* Cd5Se2Te3 in Cm: bond-order (force field) volume 31.3 A^3/atom
* tungsten vanadium sulfide (WVS4) in P-6m2, hexagonal, neutral vacancy on the S sublattice (v_S) (next to 3 V), cell size N_atoms = 24: PBE+D3(BJ) DOS within ~0.4 eV of EF 0.246 states/eV per atom
* WSSe in R3m, rhombohedral, isolated sheet, thickness of 3 layers: DFT (r2SCAN) (remark: doubtful) electron effective mass 0.64 mₑ
* Fe-Ni compound Fe2Ni3, (001)-cut slab, roughly 13 Å in thickness, a {110} face of the cubic parent, outermost nickel substituted with cobalt: DFT (PBE) net magnetic moment μ 1.69 μ_B/atom
* MoPI in P63mc: PBE+D3(BJ) unit-cell parameter a 3.335 angstrom, lattice constant c 12.39 angstrom, ρ 7.062 g cm⁻³, average distance from each atom to its closest neighbor 2.548 angstrom, mean interlayer distance 6.195 angstrom
* zinc-blende boron phosphide(110) surface in F-43m, cubic, thickness t = 19.2 Å: DFT (PBEsol) surface energy σ 2.21 J m-2
* CoNiGeSi in Pmm2, (110) surface, 4.4 Å film: DFT (r2SCAN) surface energy σ 1.13 J m-2
* GeSi2N4 in R3m, rhombohedral, C at the N position (C_N) (site 4 of 4), on 1 of 16 sublattice sites: r2SCANh (remark: doubtful: the moment doesn't fit the electron count, so bands are partly filled on this k-mesh) calculated largest Eg near the Fermi energy 2.058 eV, calculated E_gap (HOMO-LUMO) 0.000 eV, cell spin magnetic moment 0.778 μ_B, maximum local spin moment 0.284 μ_B
* Na-Zn-Sn compound Na6ZnSn2 in C2/m, monoclinic, (010)-oriented surface, thickness t = 8.1 Å: DFT (r2SCAN) work function φ 3.20 eV
* Co-Pd-Ag-Sn compound Co2Pd2Ag5Sn3 in P3m1, trigonal: MACE-MPA-0 (machine-learned potential) volume 17.4 A^3/atom
* mercury in P6/mmm, hexagonal, substitutional Mg (Mg_Hg) (11-fold site), on 1 of 27 sublattice sites: DFT (PBE) DOS within ~0.4 eV of EF 0.273 states/eV per atom
* Zn3CdSe4O12 in P-1, triclinic: DFT (r2SCAN) (remark: doubtful: it includes the strain energy of another functional's geometry) mixing enthalpy with respect to Pnma CdSeO3 and Pnma ZnSeO3 4.858 meV atom⁻¹
* MoGeSi(100) surface in I4mm, tetragonal, thickness t = 6.6 Å: DFT (PBE) work function φ 4.62 eV
* Pb2Ge5Si5 in P3m1, trigonal, neutral vacancy on the Ge sublattice (V_Ge) (site 3 of 5), 36-atom simulation cell, with respect to the elemental phases: DFT (PBEsol) formation energy E_f 3.05 eV
* 3R-MoSSe in R3m, rhombohedral, isolated sheet, 1-layer-thick film: DFT (r2SCAN) (remark: doubtful: it includes the strain energy of another functional's geometry) ΔHf -0.84 eV per atom
* CoPtNi in I4mm: DFT (r2SCAN) DOS within ~0.2 eV of EF 0.806 states/eV per atom, mean carrier speed at the Fermi energy 4.125 10⁵ m/s, electron spin polarization in an energy window around EF -61.64 %, maximum local spin moment 2.034 μ_B
* orthorhombic lanthanum scandate in Pnma, orthorhombic: DFT (PBE) unit-cell parameter a 5.843 angstrom, lattice parameter b 8.151 angstrom, lattice constant c 5.700 angstrom, ρ 5.673 g cm⁻³, average distance from each atom to its closest neighbor 2.171 angstrom, shortest interatomic distance 2.114 angstrom [expt.: a = 5.791, b = 8.095, c = 5.68 Å (diffraction, on the paper's own axes), density = 5.786 g/cm³ (perovskite, from unit-cell volume)]
* tungsten molybdenum nitride (WMoN2) in P3m1, trigonal, neutral Mo-on-W antisite (Mo_W) (site 1 of 2), 32-atom simulation cell, -2% equibiaxial strain parallel to (0001): PW91 DOS within ~0.4 eV of EF 0.390 states/eV per atom
* Ni-Cu compound Ni2Cu5 in C2/m, monoclinic, (100)-oriented surface, thickness t = 12.4 Å: DFT (r2SCAN) surface energy σ 1.95 J m-2
* indium gallium phosphide (In2GaP3) in P3m1, trigonal, (11-20)-oriented surface, thickness t = 4.1 Å: HSE06@PBE electron affinity (EA) 3.39 eV
* cesium manganese phosphide (CsMn2P2) in I4/mmm, tetragonal, (101)-oriented surface, thickness t = 3.6 Å: DFT (LDA) net magnetic moment μ 1.25 μ_B/atom
* VP2O7 in P21: HSE03 maximum local spin moment 0.814 μ_B
* Ag-Cu-Zn compound AgCuZn2 in P4/mmm, tetragonal, (110)-oriented surface, thickness t = 6.4 Å: PBE+D3 work function φ 4.47 eV
* aluminum indium nitride (Al5InN6) in P31m, trigonal: DFT (PBE) volume 11.4 A^3/atom